HSE06 hybrid DFT predicts that GaB3Sb2As2 (space group Cm) has a calculated smallest direct gap of 0.620 eV.

HSE12s gives PbZn4SSe4 (space group R3m) (same cell size and shape as CdZn4SSe4) a calculated smallest direct gap of 1.856 eV.

DFT-LDA predicts that GaAlN2 (space group Pmn21) (-3% biaxial strain in the (001) plane) has a calculated smallest direct gap of 3.175 eV.

DD-PBE0 gives Mg3Hf2TiIr3Al3 (space group Imm2) (+1.5% biaxial strain parallel to (001)) a calculated smallest direct gap of 1.501 eV.

HSE06 hybrid DFT gives kesterite Ag2ZnSiS4 (uniaxial [110] strain of +1.6%) a calculated smallest direct gap of 2.943 eV, an energy relative to the unstrained cell of 0.995 meV/atom and a uniaxial stress, positive in tension of 0.942 GPa. Experimentally, unstrained Ag2ZnSiS4 (monoclinic, Pc) has a band gap of 3.28 eV (direct).

HSEsol predicts that HgCd3Te4 (space group I-42m) has a calculated smallest direct gap of 0.957 eV. Experimentally, Cd0.75Hg0.25Te (alloy, F-43m) has an optical gap of 1.03 eV (film, electrodeposited, annealed at 300 C, optical absorption).

SCAN gives Pb2MgSnTe4 (space group R-3m) a calculated smallest direct gap of 0.710 eV.

HSE06+D3 predicts that SiNH6F (space group R3m) has a calculated smallest direct gap of 6.641 eV.

GW (G0W0@HSE06) gives Ba3SrNb2O9 (space group P-3m1) (uniaxial [11-20] strain of +2%) a calculated smallest direct gap of 4.995 eV.

HISS predicts that InGeS3 (space group C2/m) (-3% biaxial strain in the (001) plane, other dimensions held) has a calculated smallest direct gap of 2.448 eV.

HSE06 hybrid DFT gives Rb2ZrCl2Br4 (space group C2/m) (uniaxial [010] strain of -2%) a calculated smallest direct gap of 3.995 eV.

DD-RSH-CAM predicts that InAlP2 (space group P3m1) has a calculated smallest direct gap of 2.373 eV. In experiments on Al0.5In0.5P (alloy, F-43m), the smallest direct gap is 2.69 eV (film, 5 K).

B3LYP predicts that rock-salt PbSe (space group Fm-3m) (-2.4% uniaxial strain along [111]) has a calculated smallest direct gap of 1.413 eV, an energy relative to the unstrained cell of 2.967 meV/atom and a uniaxial stress, positive in tension of -1.182 GPa. As measured, unstrained PbSe (rocksalt, Fm-3m) has a smallest direct gap of 0.29 eV (300 K).

HSE06 hybrid DFT predicts that YAl3N4 (space group I-42m) (on the lattice of YGa3N4) has a calculated smallest direct gap of 4.132 eV.

HSE06+D3 predicts that N (space group P63/mmc) has a calculated smallest direct gap of 9.333 eV and an energy relative to the Immm structure of 3.02 meV/atom. In experiments on N2 (Pa-3), the optical gap is 8.5 eV (film, 6 K, VUV absorption).

DFT-LDA gives CsBrF6 (space group R-3m) (+1.5% biaxial strain parallel to (11-20)) a calculated smallest direct gap of 3.605 eV.

revTPSS predicts that Na2CaHfTe4 (space group P2/m) ((001)-plane biaxial strain: -2.4%, cell clamped out of plane) (remark: doubtful: the gap is so narrow that the bands may be crossed or inverted) has a calculated smallest direct gap of 0.106 eV.

HSE06 hybrid DFT predicts that Cd2Sn2AsSb3 (space group C2) (+3% uniaxial strain along [100]) (remark: doubtful: the gap is so narrow that the bands may be crossed or inverted) has a calculated smallest direct gap of 0.119 eV.

mBJ gives Ag2AlBS4 (space group I-4) a calculated smallest direct gap of 3.362 eV.

HSE06 hybrid DFT predicts that GaNbO4 (space group F-43m) (on the lattice of AlNbO4) has a calculated smallest direct gap of 6.699 eV.

GGA-PBEsol gives Ba4PbO5 (space group I4) ((001)-plane biaxial strain: +3%, cell clamped out of plane) a calculated smallest direct gap of 2.701 eV.

sX-LDA predicts that Mg2CdZnS4 (space group R3m) has a calculated smallest direct gap of 2.078 eV.

GGA-PBEsol gives Ca2AgO6I (space group R3) (+4.5% [1-100] uniaxial strain, lateral dimensions fixed) a calculated smallest direct gap of 1.388 eV.

HSE06 hybrid DFT predicts that Li2BaTiO4 (space group I-42m) has a calculated smallest direct gap of 6.301 eV.